PBE run on gamma TiAl, [100] axis strained uniaxially by +2% finished: volume = 16.4 Å³ per atom
PBE run on Ba2RuNbO6 (P4/mmm, No. 123) finished: volume = 13.6 Å³ per atom
r2SCAN run on Pt5InAs (P4/mmm, No. 123) finished: volume = 16.4 Å³ per atom
PBE run on PtNiCu2Al4 (Pmmm), -3% biaxial strain in the (001) plane finished: volume = 13.3 Å³ per atom
PBE run on ZnS (P63/mmc, No. 194) finished: volume = 16.8 Å³ per atom; vs measured: ZnS (16-layer polytype, P63mc): volume = 19.78 Å³/atom (diffraction)
SevenNet-0+D3(BJ) (machine-learned potential) run on ordered W0.5Mo0.5S1.5Se0.5 (Cm, No. 8), (100) in-plane biaxial strain of +0.75% finished: volume = 18.0 Å³ per atom
PET-OMat-S+D3(BJ) (machine-learned potential) run on Sr6Ru2ZnO12 (C2/m, No. 12), at a pressure of 3 GPa finished: volume = 13.6 Å³ per atom
PBEsol run on Nb2O5 (Cmmm), +2% uniaxial strain along [001] finished: volume = 14.0 Å³ per atom; vs measured: unstrained Nb2O5 (C2/c): volume = 11.91 Å³/atom (diffraction)
vdW-DF run on ordered Mg0.5Cd0.5S0.5Se0.5 (R3m, No. 160) finished: volume = 27.8 Å³ per atom
LDA run on NbMoSe3Te (P3m1, No. 156), (0001) in-plane biaxial strain of -1.6% finished: volume = 21.0 Å³ per atom
PBE run on TaRuS4 (P21/c, No. 14), at a pressure of 10 GPa finished: volume = 15.9 Å³ per atom
PBEsol run on ordered Ta0.5Nb0.5W (F-43m, No. 216), at a pressure of 12 GPa finished: volume = 15.8 Å³ per atom
MEAM (force field) run on Mn2Fe3 (Fmmm, No. 69) finished: volume = 12.0 Å³ per atom
PET-MAD-S 1.6 (machine-learned potential) run on C54 TiSi2 finished: volume = 13.9 Å³ per atom; vs measured: volume = 14.14 Å³/atom (diffraction)
PBEsol run on ZnTe (P6422, No. 181), (0001) in-plane biaxial strain of +0.75% finished: volume = 25.4 Å³ per atom; vs measured: unstrained ZnTe (F-43m): volume = 28.22 Å³/atom (diffraction)
PET-OMAD-S (machine-learned potential) run on ordered Hf0.5Zr0.5N (P-6m2, No. 187), [1-100] axis strained uniaxially by +1% finished: volume = 11.6 Å³ per atom